Calculated properties

Formula & Space group & Case & Functional & Remark & Result & measured \\
\hline
Cu$_{3}$Cl$_{2}$Br & Immm & - & revPBE & - & E$_{form}$ -0.2 eV/atom & - \\
Pt & - & - & LDA & - & ρ$_{calc}$ 22.04 g/cm^3; average nearest-neighbor distance 2.750 Å; a-axis lattice constant 3.889 Å; ⟨d$_{NN}$⟩ (Pt site, 12-fold coordination) 2.750 Å & density = 21.5 g/cm³ (fc cubic, 293 K), a = 3.92 Å (fcc) \\
HfSiC$_{2}$ & P3m1 & - & RPBE & doubtful & average electron effective mass 0.67 m_0 & - \\
Na$_{2}$SrSiS$_{4}$ & I$\bar{4}$ & - & PET-MAD-S 1.6 (machine-learned potential) & - & V/N 25 Å3/atom & - \\
Ca3PbF8 & Cmmm & +3% biaxial strain in the (001) plane & PBE & - & calculated minimum direct band gap 4.883 eV & - \\
SnPt$_{2}$S$_{3}$Se$_{3}$ & P3m1 & +1.5% uniaxial strain along [11-20] & r2SCAN+D3(BJ) & - & a-axis lattice constant 3.669 Å; cell length c 16.30 Å; ρ$_{calc}$ 7.290 g/cm^3; average nearest-neighbor distance 2.507 Å; shortest Sn nearest-neighbour distance 2.664 Å; largest Sn–ligand distance in the first coordination shell 2.681 Å & - \\
CdBiO$_{2}$Cl & P2$_{1}$/m & +1% uniaxial strain along [001], other dimensions held & PBE+D3(BJ) & - & average nearest-neighbor distance 2.265 Å; shortest Cl nearest-neighbour distance 2.540 Å; largest Cl–ligand distance in the first coordination shell 2.540 Å & - \\
CuAu-I GaAlAs$_{2}$ & - & +2% biaxial strain in the (001) plane & SCAN & - & V/N 23 Å3/atom & - \\
chalcopyrite CuGaSe$_{2}$ & - & +1% uniaxial strain along [110] & revPBE & - & calculated energy band gap 0.2 eV & unstrained CuGaSe2 (chalcopyrite, I-42d): band gap = 1.68 eV \\
Au$_{2}$CuSn & P3m1 & - & PBEsol & doubtful & mean Fermi speed 8.541 10⁵ m/s & - \\
KLaHf$_{2}$O$_{6}$ & P4/mmm & - & r2SCAN & - & V/N 14 Å3/atom & - \\
CdHgSe2 & R3m & -3% biaxial strain in the (0001) plane & PET-OMAD-S (machine-learned potential) & - & V/N 28 Å3/atom & - \\
TiO$_{2}$ & P6$_{2}$22 & - & PBEsol & - & average electron effective mass 1.15 m_0 & TiO2 (anatase, I41/amd): electron mass = 1 m_e (smallest effective mass, slightly oxygen-deficient) \\
Mg$_{6}$ZnS$_{7}$ & R$\bar{3}$m & -1.5% uniaxial strain along [0001] & PBE & - & V/N 17 Å3/atom & - \\
InBNSb & P3m1 & +1.5% biaxial strain in the (11-20) plane, other dimensions held & PBE & - & calculated energy band gap 0.0 eV & - \\
LuAu$_{2}$ & I4/mmm & - & LDA & doubtful & mean Fermi speed 7.283 10⁵ m/s & - \\
BaSnZr$_{2}$O$_{6}$ & Pmm2 & - & r2SCAN & - & a-axis lattice constant 4.170 Å; unit-cell parameter b 8.353 Å; cell length c 4.238 Å; ρ$_{calc}$ 6.012 g/cm^3; average nearest-neighbor distance 2.154 Å; shortest O nearest-neighbour distance 1.985 Å & - \\
K$_{2}$PdCl$_{4}$ & P4/mmm & +3.6% biaxial strain in the (100) plane & PBEsol & doubtful & directionally averaged hole effective mass (harmonic mean) 5.672 m_0 & - \\
InAl$_{2}$As$_{2}$Sb & Imm2 & -0.8% uniaxial strain along [010] & HSE06 & - & calculated energy band gap 1.4 eV & - \\
Sr$_{2}$HfZrS$_{2}$O$_{4}$ & I4/m & - & r2SCAN & doubtful: it includes the strain energy of another functional's geometry & E$_{form}$ -3.0 eV/atom & - \\
WReSSe$_{3}$ & P3m1 & - & PBE & - & magnetic moment per atom 0.1 μB per atom & - \\
Sn$_{2}$WCrS$_{8}$ & - & 2D sheet, +3% biaxial strain in its plane & r2SCAN & doubtful & WF 4.0 eV & - \\
Rb$_{5}$Sr$_{2}$As$_{3}$ & I4/mmm & - & PBE & - & E$_{form}$ -0.5 eV/atom & - \\
BiGaN2 & R-3m & - & PBE & - & lowest zone-center optical phonon frequency (negative if imaginary) -118.6 cm^-1 & - \\
MgCd2HgSe4 & Pmm2 & - & MACE-MPA-0 (machine-learned potential) & - & E$_{form}$ -0.7 eV/atom & - \\
Cd$_{2}$HgTe$_{3}$ & I$\bar{4}$m2 & - & Stillinger-Weber (force field) & - & V/N 34 Å3/atom & - \\
fluorite-type MgH$_{2}$ & - & - & MS2 & - & V/N 9 Å3/atom & MgH2 (P42/mnm): volume = 10.27 Å³/atom (diffraction) \\
CsSnCl$_{2}$Br perovskite & P4/mmm & - & PBEsol & - & calculated minimum direct band gap 0.306 eV & CsSnCl2Br (alloy, Pm-3m): band gap = 2.42 eV (diffuse reflectance) \\
B2 CoAl & Pm-3m & +1% biaxial strain in the (110) plane & PET-MAD-S 1.6 (machine-learned potential) & - & energy relative to the unstrained structure 2.625 meV/atom; half-trace of the in-plane stress tensor (compression negative) 3.711 GPa & - \\
WTeO6 & R-3 & +1% biaxial strain in the (0001) plane & PBE & - & (0001) out-of-plane strain -0.449 % & - \\
BaNCSCl & P2$_{1}$/m & +1.5% uniaxial strain along [010] & PBE & - & largest Ba–ligand distance in the first coordination shell 3.679 Å; strain averaged over the two transverse directions -0.620 % & - \\
ZrN & P6$_{3}$/mmc & started as P-3m1 & PBEsol & - & E$_{form}$ -1.9 eV/atom & ZrN (fcc metal lattice, Fm-3m): formation enthalpy = -365.3 kJ/mol (298 K) \\